DFT results

crystal	space group	functional	result	lab value
PrBiTe2Cl2	P4mm, tetragonal	DFT (LDA)	largest local magnetic moment (spin contribution) 2.020 Bohr magnetons	-
α-Ti	P63/mmc, hexagonal	DFT (PBE)	C13 77.90 GPa; C33 195.4 GPa; C44 40.58 GPa; isotropic Poisson ratio (VRH) 0.356; longitudinal wave speed cL in a polycrystal 6.010 km/s; transverse acoustic velocity vT in polycrystalline form 2.839 km/s	C13 = 69 GPa (hcp alpha, single crystal, ultrasonic), C33 = 180.7 GPa (α, hexagonal close-packed, single crystal, 298 K, adiabatic), C44 = 46.7 GPa (hexagonal, single crystal, 293 K), Poisson's ratio = 0.34 (>99% pure), longitudinal speed of sound = 5.99 km/s (298 K), transverse speed of sound = 3125 m/s, or 3.125 km/s (298 K)